Na$_{2}$La$_{2}$Si$_{3}$O$_{10}$ in I4/mmm
functional: DFT (PBEsol)
θ$_{D}$^el: 625.2 K

Al4NPAs2 in Cm
functional: MACE-MPA-0 (machine-learned potential)
θ$_{D}$^el: 383.4 K

ordered Mg$_{0.5}$Zn$_{0.5}$O in Pmc2$_{1}$
functional: WC
θ$_{D}$^el: 446.5 K

WZ InP
functional: RPBE+D3
θ$_{D}$^el: 285.4 K
lab value: InP (F-43m): Debye temperature 425 K

VN in P6$_{3}$mc
functional: DFT (r2SCAN)
θ$_{D}$^el: 554.9 K
lab value: VN (B1, Fm-3m): Debye temperature 420 K (calorimetric, computed per mole of metal atoms, not per mole of all atoms, low-temperature specific heat)

ordered Ge$_{0.375}$Si$_{0.625}$ in Pmm2
functional: PET-OMat-S (machine-learned potential)
θ$_{D}$^el: 468.2 K

GeSn2N4 in R3m
functional: DFT (PBEsol)
θ$_{D}$^el: 563.0 K

ordered InP$_{0.5}$As$_{0.5}$ in Pm
functional: GFN1-xTB (tight binding)
θ$_{D}$^el: 213.4 K

WP in P-6m2
functional: DFT-LDA
θ$_{D}$^el: 480.6 K
lab value: WP (Pnma): Debye temperature 472 K (single crystal, calorimetric, low-temperature specific heat)

LiIn$_{3}$As$_{2}$Se$_{2}$ in P$\bar{4}$m2
functional: DFT (PBEsol)
θ$_{D}$^el: 215.7 K

Mg$_{4}$GeSiO$_{8}$ in P3m1
functional: DFT (PBEsol)
θ$_{D}$^el: 641.1 K

LiAgCu in Imma
functional: DFT (PBEsol)
θ$_{D}$^el: 319.1 K

ordered Si$_{0.5}$Ge$_{0.5}$ in Imm2
functional: MACE-MPA-0 (machine-learned potential)
θ$_{D}$^el: 404.4 K

PbGeC$_{2}$ in P$\bar{4}$m2
functional: DFT (PBEsol)
θ$_{D}$^el: 444.0 K

α-GeTe in R3m
functional: DFT (PBE)
θ$_{D}$^el: 220.0 K
lab value: Debye temperature 166 K (calorimetric, from liquid-helium-range heat capacity)

β-quartz SiO$_{2}$
functional: MACE-MPA-0 (machine-learned potential)
θ$_{D}$^el: 541.4 K
lab value: SiO2 (amorphous): Debye temperature 492 K (low-temperature limit)

HfZn2Ga in P4/mmm
functional: DFT (PBEsol)
θ$_{D}$^el: 360.2 K

In$_{2}$AlSb$_{3}$ in P3m1
functional: DFT (r2SCAN)
θ$_{D}$^el: 228.3 K

SrCaZr$_{2}$O$_{6}$ in Cmmm
functional: rigid-ion Morse (force field)
θ$_{D}$^el: 619.2 K

B2AsSb in P-4m2
functional: DFT (PBEsol)
θ$_{D}$^el: 548.9 K

HfTaC$_{2}$ in P4/mmm
functional: DFT (PBE)
θ$_{D}$^el: 570.5 K

In$_{3}$GaAl$_{2}$N$_{6}$ in Cm
functional: MACE-MPA-0 (machine-learned potential)
θ$_{D}$^el: 483.8 K

GaAl4As5 in Cm
functional: GFN1-xTB (tight binding)
θ$_{D}$^el: 309.9 K

NaAu$_{3}$Se$_{2}$ in P$\bar{3}$m1
functional: vdW-DF-cx
θ$_{D}$^el: 114.9 K

Al2PAs in Pmn21
functional: GFN1-xTB (tight binding)
θ$_{D}$^el: 391.4 K

lonsdaleite (C) in P6$_{3}$/mmc
functional: DFT (PBEsol)
θ$_{D}$^el: 2240 K
lab value: C (diamond, Fd-3m): Debye temperature 2200 K (approximate value)

ordered CsI$_{0.5}$Br$_{0.5}$ in P4/mmm
functional: DFT (PBE)
θ$_{D}$^el: 106.9 K

InGa$_{3}$Sb$_{3}$As in Cm
functional: PET-OMat-S (machine-learned potential)
θ$_{D}$^el: 236.2 K

NbP in P63/mmc
functional: DFT (PBE)
θ$_{D}$^el: 419.0 K

InGa$_{2}$As$_{2}$Sb in Imm2
functional: DFT (PBEsol)
remark: doubtful
θ$_{D}$^el: 267.4 K

Al$_{7}$As$_{3}$Sb$_{4}$ in Cm
functional: PET-OMAD-S (machine-learned potential)
θ$_{D}$^el: 307.3 K

WRh in P4/mmm
functional: RPBE
θ$_{D}$^el: 413.7 K